{"formula": "ScYAl2O6", "sg": "R32", "xc": "MACE-MPA-0 (machine-learned potential)", "V/N [Å³/atom]": 10}
{"formula": "cinnabar HgTe", "experimental value": "HgTe (F-43m): density 8.17 g/cm³", "xc": "PBE", "length of lattice vector a [Å]": 4.756, "c-axis length [Å]": 10.44, "ρ_calc [g/cc]": 7.997, "average nearest-neighbor distance ⟨dNN⟩ [Å]": 2.738, "shortest Hg–neighbor distance in the first coordination shell [Å]": 2.738, "longest Hg–X distance (X = first-shell neighbor) [Å]": 2.738}
{"formula": "MoReS2Se2", "sg": "P-6m2, No. 187", "xc": "LDA", "remark": "doubtful: it includes the strain energy of another functional's geometry", "E_form [eV atom⁻¹]": -0.6}
{"formula": "CdZn4O5", "sg": "R3m, No. 160", "xc": "PBE", "E_form [eV atom⁻¹]": -1.3}
{"formula": "In2AlNP2", "sg": "P3m1, No. 156", "xc": "PBE", "remark": "doubtful: it includes the strain energy of another functional's geometry", "E_form [eV atom⁻¹]": -0.1}
{"formula": "Zr2VRu3Si3", "sg": "Amm2, No. 38", "case": "+2% isotropic strain within the (001) plane", "xc": "PBE", "electronic DOS in a window of about ±0.2 eV centered on the Fermi energy [states/eV per atom]": 0.640, "spin polarisation near the Fermi level [%]": 22.98, "maximum spin magnetic moment on a single atom [μ_B]": 0.993}
{"formula": "wurtzite GaAs", "sg": "P63mc", "case": "+3.6% uniaxial strain along [11-20]", "xc": "PBEsol", "strain energy per atom [meV per atom]": 9.680, "applied uniaxial stress (σ > 0 for tension) [GPa]": 3.707}
{"formula": "Co2Ag3Ru", "sg": "P2/m, No. 10", "xc": "LDA", "V/N [Å³/atom]": 14}
{"formula": "WPb2", "sg": "P6_222, No. 180", "case": "+2% isotropic strain within the (0001) plane", "xc": "PET-MAD-S 1.6 (machine-learned potential)", "strain energy per atom [meV per atom]": 7.691, "⟨σ∥⟩ (tension positive) [GPa]": 2.220}
{"formula": "Pd", "experimental value": "volume 14.75 Å³/atom (diffraction)", "xc": "GFN1-xTB (tight binding)", "V/N [Å³/atom]": 16}
{"formula": "NiCu3As2", "sg": "P-4m2, No. 115", "case": "lattice parameters set to PtCu3As2 values", "xc": "WC", "electronic DOS in a window of about ±0.2 eV centered on the Fermi energy [states/eV per atom]": 0.453}
{"formula": "Cd3SeTe2", "sg": "P3m1", "case": "+1% uniaxial strain along [0001]", "xc": "PBEsol", "V/N [Å³/atom]": 32}
{"formula": "Ba2HfO4", "sg": "I4/mmm, No. 139", "case": "12 GPa", "xc": "PBE", "lowest zone-center optical phonon frequency (negative if imaginary) [cm-1]": 104.1, "orientationally averaged electronic relative permittivity εr,∞": 4.444}
{"formula": "LiTlSn2As4", "sg": "I-4, No. 82", "case": "3 GPa", "xc": "PBE", "calculated VBM–CBM gap [eV]": 0.2}
{"formula": "O3-NaVS2", "sg": "R-3m, No. 166", "experimental value": "a = 3.57, c = 19.65 Å (α-NaFeO2 type, hexagonal axes)", "xc": "PBE", "ρ_calc [g/cc]": 3.143, "average nearest-neighbor distance ⟨dNN⟩ [Å]": 2.557, "length of lattice vector a [Å]": 3.587, "c-axis length [Å]": 19.63, "minimum pair distance r_min around V sites [Å]": 2.463}
{"formula": "RhCuAl2", "sg": "P4mm, No. 99", "case": "-1% isotropic strain within the (001) plane", "xc": "PET-MAD-S 1.6 (machine-learned potential)", "V/N [Å³/atom]": 13}